Simulation summary

Crystal  Symmetry  System  Theory  Remark  Result  expt.
Al2S3  R-3c  (0001) surface, 10.9 Å film  r²SCAN  -  ionization potential 7.34 eV  -
rutile titanium dioxide(1 0 0)  P42/mnm  4.6 Å thick layer  PET-OMat-S (machine-learned potential)  -  surface energy σ 0.55 J/m2  TiO2 (rutile, P42/mnm): mean surface energy = 2.2 J/m² (calorimetry)
RuCoSi2  -  (100) film, about 9 Å thick  r²SCAN  -  mean density of states in a window of roughly ±0.2 eV centred on E_F 0.436 states/eV per atom  -
InAl3O6  R3  -  PBEsol  -  theoretical largest spacing between adjacent energy levels near the Fermi level 3.660 eV; theoretical electronic gap between occupied and empty levels 3.660 eV  -
InGaAsSb  P3m1  Sn-on-Sb substitution, 1/9 substitution  PBE  doubtful: the moment doesn't fit the electron count, so bands are partly filled on this k-mesh  net spin magnetization integrated over the cell 0.604 Bohr magnetons; maximum spin magnetic moment on a single atom 0.044 Bohr magnetons  -
cubic Laves phase TiCo2  -  Zr-on-Ti substitution, dopant: Zr, 25%  PBEsol  -  mean density of states in a window of roughly ±0.4 eV centred on E_F 1.359 states/eV per atom  -
In4AlSb5  Cm  Si-on-In substitution (site 1 of 4), 1/12 substitution  r²SCAN  doubtful  substitution energy E_sub 1.46 eV  -
wurtzite zinc telluride  P63mc  -  HSE06@PBE  -  theoretical band gap 1.94 eV  ZnTe (P63mc): band gap = 2.3 eV (nanostructure, micro-photoluminescence of single nanowires at room temperature)
Ca2GaSb(0 1 0)  Amm2  9.2 Å thick layer  PBE+D4  -  mean density of states in a window of roughly ±0.2 eV centred on E_F 0.662 states/eV per atom  -
fcc aluminum(1 1 1)  -  20.9 Å thick layer  LDA  -  work function Φ 4.22 eV  work function = 4.25 eV (single crystal, (111) face, clean surface)
K2TaNbO6  Fm-3m  neutral missing Nb atom, relative to the pure elements, supercell of 40 atoms  PBEsol  -  energy of formation 17.58 eV  -
GeBiSbSe4  -  2D form  PBEsol  doubtful  work function Φ 5.59 eV  -
Ga3Al3As5Sb  P3m1  Se-on-As substitution (site 3 of 5), 1/15 substitution  PBE  doubtful  net spin magnetization integrated over the cell 0.293 Bohr magnetons; maximum spin magnetic moment on a single atom 0.021 Bohr magnetons  -
ringwoodite (magnesium orthosilicate)  -  -  PBEsol  -  atomic volume 9.4 Å3/atom  volume = 9.36 Å³/atom (diffraction)
rock-salt PbTe  Fm-3m  neutral Pb vacancy, 32-atom cell  PBE  -  theoretical largest spacing between adjacent energy levels near the Fermi level 0.606 eV; theoretical electronic gap between occupied and empty levels 0.000 eV  undoped PbTe (Fm-3m): band gap = 0.3 eV (298 K)
β-Bi2Pd  -  Sn-on-Bi substitution, doped at 1 in 18, biaxially strained by -1.2% in the (001) plane  vdW-DF-C09  doubtful: it includes the strain energy of another functional's geometry  substitution energy E_sub -0.24 eV  -
CdZnTe2(11-20)  P3m1  11.0 Å thick layer  PBE0@PBE  -  theoretical band gap 2.99 eV  -
MgCdF4  P4/mmm  -  PBE  -  hole eff. mass (directional harmonic avg.) 2.050 m_0  -
Sn2Ge2Se2STe  Pm  -  TASK  -  theoretical band gap 0.94 eV  -
SrPdPt  Imma  -  PBEsol  -  mean density of states in a window of roughly ±0.4 eV centred on E_F 0.520 states/eV per atom; mixing energy relative to SrPt2 and SrPd2 in the Fd-3m structure -6.005 meV per atom  -
molybdenum tetraboride (MoB4)  Immm  neutral native B interstitial, molybdenum-rich, 25 atoms/cell  r²SCAN  doubtful: it includes the strain energy of another functional's geometry  energy of formation 3.02 eV  -
vacancy-ordered double perovskite cesium hexachlorostannate(1 1 1)  Fm-3m  11.9 Å thick layer  LDA  -  ionization potential 6.91 eV  -
Ni2Al5(11-20)  R-3m  7.1 Å thick layer  PET-OMat-S (machine-learned potential)  -  surface energy σ 1.28 J/m2  -
SrLi3  Fm-3m  -  PET-OMAD-S (machine-learned potential)  doubtful: the cell and its end members may not have kept one structure  enthalpy of mixing ΔH_mix with respect to pure Im-3m strontium and Im-3m lithium 66.78 meV per atom  -
InGa3P3As  P1  -  PBEsol  -  hole eff. mass (directional harmonic avg.) 0.156 m_0  -
Ga2AsSb(11-20)  P3m1  8.4 Å thick layer  optB86b-vdW  doubtful: it includes the strain energy of another functional's geometry  surface energy σ 0.54 J/m2  -
silver sulfide (Ag2S)  Pn-3m  -  LDA  -  atomic volume 24.7 Å3/atom  Ag2S (P21/c): volume = 18.93 Å³/atom (diffraction)
Sb2SeTe2  -  neutral missing Sb atom (next to 3 Se and 3 Te) in a sheet, relative to the pure elements, supercell of 35 atoms  MACE-MPA-0 (machine-learned potential)  -  energy of formation 1.01 eV  -
ZrTi3N4  Cmmm  -  PBE  -  a-axis lattice constant 6.139 Å; length of lattice vector b 8.691 Å; cell parameter along the c axis 3.076 Å  -
WMo3O12  Amm2  -  r2SCAN+rVV10  -  theoretical minimum direct energy gap 1.250 eV  -
Ru2PtCoAl2  P4mm  -  r²SCAN  -  mean density of states in a window of roughly ±0.2 eV centred on E_F 0.517 states/eV per atom; spin polarization near E_F -15.85 %; maximum spin magnetic moment on a single atom 1.807 Bohr magnetons  -
Sn3Si5  Amm2  neutral missing Sn atom (next to 3 Si and 1 Sn), silicon-rich, 32 atoms/cell  LDA  doubtful: it includes the strain energy of another functional's geometry  energy of formation 2.27 eV  -